Calculated properties

[r2SCAN] monoclinic zirconium oxide(0 0 1) surface, 10.6-Å-thick slab (remark: doubtful: the cells may differ in a second way, such as a distortion that only some of them made, so their differences needn't come from the stated change): ionization potential = 7.42 eV
[PBEsol] MgSb2 (magnesium antimonide) in P21/m, (0 1 0)-oriented surface, 8.1-Å-thick slab: mean distance to the nearest neighbour = 2.833 Å, distance between the film's outermost nuclei = 7.269 Å, shortest distance between two atoms = 2.792 Å
[PBEsol] scheelite zirconium orthogermanate(0 0 1) surface, 10.5-Å-thick slab: electron affinity = 3.66 eV
[LDA] PbSnO2 (lead tin oxide) in P4/nmm: computed band gap = 0.65 eV
[HSE06@PBE] Al2Ga4P3As3 in P1, neutral Ga on the Al site (Ga(Al)) (next to 1 As and 3 P), supercell of 36 atoms: computed widest gap near the Fermi level = 2.170 eV, computed gap between filled and empty levels = 2.170 eV
[PET-OMat-S (machine-learned potential)] ordered In0.5Ga0.5Se in P4/nbm: highest zone-centre vibration of the computed cell = 237.5 cm⁻¹
[PBEsol] TiTaRu2 in P4/mmm: volume = 14.8 Å³ per atom
[PBEsol] CdZn3SO3 in Pm, Ag substituting for Cd, under +1.5% of biaxial strain in the (001) plane (on the ordered crystal's own axes), 1 in 4: substitution energy = 2.29 eV
[PBEsol] Cu2InGaO4 (copper indium gallium oxide) in P-3m1, (10-10)-oriented surface, 5.4-Å-thick slab: ionization potential = 5.15 eV
[r2SCAN+D3(BJ)] HfZrTa2Te8 in P2/m: density of states within about 0.4 eV of the Fermi level = 0.425 states/eV per atom
[rev-vdW-DF2] FeRhSi (iron rhodium silicide) in P-62m: density of states within about 0.4 eV of the Fermi level = 0.821 states/eV per atom, spin polarisation near the Fermi level = -52.57 %, largest spin moment on one atom = 2.494 μB
[PBEsol] ordered InAs0.8Sb0.2(11-20) surface in R3m, 6.6-Å-thick slab: surface energy = 0.53 J/m²
[PET-OMAD-S (machine-learned potential)] Ag-Cu-Ni-Al compound AgCuNiAl in F-43m, substitutional Ge on the Al site (Ge(Al)), 1/8 substitution: substitution energy = 0.74 eV
[rev-vdW-DF2] germanium monoselenide in R3m: bulk modulus = 39 GPa [lab value: GeSe (Pnma): bulk modulus = 37.9 GPa]
[PBEsol] beta-trilithium vanadate: computed widest gap near the Fermi level = 4.008 eV, computed gap between filled and empty levels = 4.008 eV [lab value: optical gap = 3.87 eV (single crystal, UV-visible transmission edge)]
[r2SCAN] ordered Mg0.5Zn0.5O(11-20) surface in R-3m, 7.5-Å-thick slab: computed smallest direct gap = 1.305 eV [lab value: Mg0.5Zn0.5O (alloy, P63mc): band gap = 4.5 eV (film)]
[MACE-MPA-0 (machine-learned potential)] KEuAu2Al2 in Cm: volume = 24.6 Å³ per atom
[r2SCAN] ScZnAlO4 (scandium zinc aluminum oxide) in R3m, neutral vacancy on the Zn sublattice (V(Zn)), supercell of 28 atoms: net spin moment of the cell = 2 μB, largest spin moment on one atom = 0.447 μB
[PET-MAD-S 1.6 (machine-learned potential)] Si4C3Ge in Amm2, neutral Si vacancy (next to 4 C), 48-atom cell, from the pure elements: defect formation energy = 3.74 eV
[PBEsol] SnSi3CGe3(0 1 0) surface in Cm, 7.7-Å-thick slab: ionization potential = 4.75 eV
[PBE] TaNb3C3 in R3m, W substituting for Ta, 1 in 4: lattice constant a = 3.135 Å, lattice constant c = 30.65 Å, mean distance from the doped site to its 3 nearest neighbours = 2.098 Å, change in volume per atom = -0.644 %
[HSE06@PBE] disodium telluride(3 1 1) surface in Fm-3m, 8.7-Å-thick slab: computed smallest direct gap = 2.074 eV
[GLLB-SC] SnPtS3Se in Pm: hole mass (harmonic mean over directions) = 0.432 m_e
[SevenNet-0 (machine-learned potential)] orthorhombic lanthanum orthotantalate(0 1 0) surface, 7.5-Å-thick slab: surface energy = 0.71 J/m²